## tetragonal Co2PtPd2Si5 (P4mm, #99)
DFT (PBEsol) results
V/N: 12.5 Å3/atom

## InB5N6 (P3m1)
DFT (PBE) results
V/N: 7.5 Å3/atom

## orthorhombic GeTiO4 (Pmn2_1, #31)
DFT-LDA results
V/N: 9.6 Å3/atom

## trigonal Sn2SbAuTe5 (P3m1, #156)
DFT (PBE) results
V/N: 30.6 Å3/atom

## BaCaZr2O6 (P4/mmm)
MACE-MPA-0 (machine-learned potential) results
V/N: 14.9 Å3/atom

## orthorhombic TiV2NbSi8 (Pmm2, #25), biaxial ε∥ = +1%, (001) plane
PET-OMat-S (machine-learned potential) results
V/N: 14.1 Å3/atom

## Cs2PdI6 (I4/mmm), -0.5% biaxial strain in the (001) plane
WC results
V/N: 38.8 Å3/atom

## trigonal Hf2TiO6 (P-3m1, #164)
DFT (PBEsol) results
V/N: 10.2 Å3/atom

## tetragonal Sn4SSe3 (P4/mmm, #123)
DFT (PBEsol) results
V/N: 25.5 Å3/atom

## tetragonal Pd3Bi2AlI2 (I-4m2, #119)
PBE+D3(BJ) results
V/N: 24.5 Å3/atom

## BaH2 (P42/mnm)
DFT (PBEsol) results
V/N: 24.2 Å3/atom
measured: BaH2 (Pnma): volume 18.54 Å³/atom (diffraction)

## Ag2MnSnS4 (I-42m)
DFT (PBEsol) results
V/N: 22.5 Å3/atom

## orthorhombic Ba2ZrTiO6 (Pmm2, #25)
rigid-ion Morse (force field) results
remark: doubtful
V/N: 13.9 Å3/atom

## 3R-MoS2 (R3m)
DFT-LDA results
V/N: 16.8 Å3/atom
measured: volume 17.68 Å³/atom (diffraction)

## orthorhombic Zn2VGe2 (Imm2, #44)
PET-OMat-S (machine-learned potential) results
V/N: 17.3 Å3/atom

## rock-salt AgF (Fm-3m)
MACE-MPA-0 (machine-learned potential) results
V/N: 16.0 Å3/atom
measured: volume 14.89 Å³/atom (diffraction)